Y3GeN3O2 (space group Fmm2) by GGA-PBEsol -> effective mass of electrons 0.66 m_e
NaBiHf2O6 (space group Fm-3m) by MACE-MPA-0 (machine-learned potential) -> atomic volume 13.8 Å³ per atom
MgZn3O4 (space group Cc) by GLLB-SC -> hole effective mass mh* harmonically averaged over directions 0.850 m_e
TaNbO5 (space group P2/m) by GGA-PBE -> heat of formation -2.77 eV atom⁻¹
inverse spinel Cd2SnO4 (space group Imma) by GGA-PBE -> atomic volume 14.7 Å³ per atom [experiment: Cd2SnO4 (Pbam): volume = 12.51 Å³/atom (diffraction)]
Nb3V3Sn2 (space group R32), +0.8% biaxial strain in the (0001) plane by LDA -> atomic volume 16.3 Å³ per atom
Cd2ZnSSe2 (space group I-4m2) by r²SCAN -> Debye temperature ΘD from the average sound velocity 221.4 K
HfZrO4 (space group P-4m2), +0.8% uniaxial strain parallel to [001] by GGA-PBE -> avg. transverse strain εT -0.075 %
GaTe, two-dimensional (2D) nanosheet, biaxial in-plane strain ε = -1% by PBE0@PBE -> theoretical band-gap energy 2.74 eV
CrTi6C4Al (space group P-6m2), +0.5% (0001) biaxial strain by GGA-PBEsol -> electronic DOS in a window of about ±0.4 eV centered on the Fermi energy 0.455 states/eV per atom, spin polarization around the Fermi energy 4.45 %, maximum atom-resolved spin moment 2.562 Bohr magnetons
TiSiC2 (space group R3m) by PET-OMat-S (machine-learned potential) -> atomic volume 11.9 Å³ per atom
InWAs3 (space group R-3c) by TPSS (remark: doubtful: it includes the strain energy of another functional's geometry) -> heat of formation 0.23 eV atom⁻¹
RuWO5 (space group I4mm) by GGA-PBEsol -> net magnetization 0.10 μB/atom
HfZr2RuN2 (space group Amm2) by SevenNet-l3i5 (machine-learned potential) -> lowest q = 0 optical phonon frequency ν_opt (minus sign if imaginary) -25.88 cm^-1
Fe3AsO7 (space group R3m) by GGA-PBE -> mass per unit volume 4.189 g/cm3, average distance from each atom to its closest neighbor 1.830 angstrom, unit cell dimension a 8.262 angstrom, c-axis lattice parameter 7.130 angstrom, average As-site bond length (4 nearest neighbors) 1.714 angstrom
Ru4GeSi (space group P-6) by GGA-PBEsol (remark: doubtful: it includes the strain energy of another functional's geometry) -> heat of formation -0.12 eV atom⁻¹